{"compound": "ordered Sn0.5Ge0.5O2", "space_group": "Pnc2", "method": "DFT-r2SCAN", "lattice parameter a [Å]": 5.007, "b-axis length [Å]": 4.558, "unit-cell parameter c [Å]": 5.541, "density [g/cm³]": 6.705, "average nearest-neighbor distance ⟨d_NN⟩ [Å]": 1.894, "shortest O nearest-neighbour distance [Å]": 1.858}
{"compound": "ordered Mg0.5Cd0.5SnP2", "space_group": "I-4", "system": "+3% (001) biaxial strain", "method": "DFT-r2SCAN", "theoretical energy band gap [eV]": 1.13}
{"compound": "lithium gold copper selenide (LiAu2CuSe2)", "space_group": "P-6m2", "method": "DFT-PBE", "formation enthalpy [eV/atom]": -0.12}
{"compound": "zinc-blende GaN", "space_group": "F-43m", "system": "+0.8% uniaxial strain along [001]", "method": "DFT (LDA)", "remark": "without LO-TO splitting", "top zone-centre optical mode [cm⁻¹]": 553, "experiment": "unstrained GaN (F-43m): highest zone-centre phonon 552 cm⁻¹"}
{"compound": "Pb3Se2Te", "space_group": "C2/m", "system": "atomic ordering with Immm symmetry", "method": "MACE-MPA-0 (machine-learned potential)", "volume [Å3/atom]": 32.0}
{"compound": "AsCd2Cl", "space_group": "R3m", "method": "DFT (LDA)", "volume [Å3/atom]": 27.3}
{"compound": "titanium tantalum silicide (TiTaSi)", "space_group": "Ima2", "method": "DFT-r2SCAN", "volume [Å3/atom]": 15.7}
{"compound": "lithium cobalt chloride (Li2CoCl4)", "space_group": "Cmmm", "system": "-3% (001) biaxial strain", "method": "MACE-MPA-0 (machine-learned potential)", "volume [Å3/atom]": 18.8}
{"compound": "α-Ti", "method": "DFT-PBE", "θ_D from the mean sound velocity [K]": 393.1, "experiment": "Debye temperature 420 K (low-temperature value)"}
{"compound": "Ag-Ni-Au compound AgNiAu2", "space_group": "Pmm2", "system": "at a pressure of 16 GPa", "method": "r²SCAN+rVV10", "theoretical energy band gap [eV]": 0.00}
{"compound": "MoCrO5S", "space_group": "Pm", "method": "PBE+D3(BJ)", "theoretical direct band gap [eV]": 1.245}
{"compound": "Ca", "space_group": "Fm-3m", "system": "at a pressure of 8 GPa", "method": "MACE-MPA-0 (machine-learned potential)", "G_VRH [GPa]": 11.23, "Hill Young's modulus E_H [GPa]": 30.80, "elastic constant C11 [GPa]": 42.67, "elastic constant C12 [GPa]": 38.53, "elastic constant C44 [GPa]": 28.27, "experiment": "Ca (fcc, Fm-3m) at ambient pressure: shear modulus 7.4 GPa, Young's modulus 21 GPa"}
{"compound": "Hf3SnO8", "space_group": "C222", "method": "DFT-r2SCAN", "volume [Å3/atom]": 13.8}
{"compound": "KYScTaO6", "space_group": "P4mm", "method": "DFT (LDA)", "remark": "doubtful: it includes the strain energy of another functional's geometry", "formation enthalpy [eV/atom]": -3.51}
{"compound": "cobalt zinc fluoride (Co3ZnF8)", "space_group": "P2/m", "method": "PET-OMat-S (machine-learned potential)", "remark": "without LO-TO splitting", "top zone-centre optical mode [cm⁻¹]": 496}
{"compound": "MgCuZn4O6", "space_group": "P3m1", "method": "DFT-PBE", "density [g/cm³]": 5.024, "average nearest-neighbor distance ⟨d_NN⟩ [Å]": 1.990, "lattice parameter a [Å]": 3.279, "unit-cell parameter c [Å]": 15.81, "mean Cu-site bond distance (CN = 4) [Å]": 1.995}
{"compound": "As4CMoV4", "space_group": "P3m1", "method": "PET-OMat-S (machine-learned potential)", "elastic constant C44 [GPa]": 141.9, "ν (Hill average)": 0.250, "v_L (polycrystal) [km/s]": 6.445, "polycrystalline transverse sound velocity [km/s]": 3.722, "θ_D from the mean sound velocity [K]": 509.7}
{"compound": "Co2PtPd", "space_group": "Cmmm", "method": "PET-OMat-S (machine-learned potential)", "G_VRH [GPa]": 88.33, "Hill Young's modulus E_H [GPa]": 222.4, "ν (Hill average)": 0.259, "v_L (polycrystal) [km/s]": 4.564, "polycrystalline transverse sound velocity [km/s]": 2.604, "θ_D from the mean sound velocity [K]": 363.1}
{"compound": "ordered In0.75Al0.25N", "space_group": "Cm", "system": "-0.75% (001) biaxial strain", "method": "DFT-r2SCAN", "first-shell N bond distance (max.) [Å]": 2.221, "strain perpendicular to the (001) plane [%]": 0.683}
{"compound": "ordered Ga0.5In0.5P0.5Sb0.5", "space_group": "Pmm2", "method": "DFT-PBE", "lattice parameter a [Å]": 4.253, "b-axis length [Å]": 4.316, "unit-cell parameter c [Å]": 6.124, "density [g/cm³]": 4.982, "average nearest-neighbor distance ⟨d_NN⟩ [Å]": 2.559, "shortest Ga nearest-neighbour distance [Å]": 2.485}
{"compound": "CSi11", "space_group": "R3", "method": "PET-OMat-S (machine-learned potential)", "bulk elastic modulus [GPa]": 94}
{"compound": "In2GaP3", "space_group": "Cm", "method": "DFT-PBE", "hole effective mass (harmonic mean over directions) [m_e]": 0.157, "G_VRH [GPa]": 35.54, "Hill Young's modulus E_H [GPa]": 89.90, "ν (Hill average)": 0.265, "empirical Vickers hardness estimate [GPa]": 5.367}
{"compound": "AuCu3-type Ga3Lu", "method": "DFT-PBEsol", "density of electronic states g(E) within roughly 0.2 eV on either side of the Fermi level [states/eV per atom]": 0.390}
{"compound": "antifluorite Mg2Pb", "method": "DFT-PBEsol", "volume [Å3/atom]": 26.5, "experiment": "volume 26.62 Å³/atom (diffraction)"}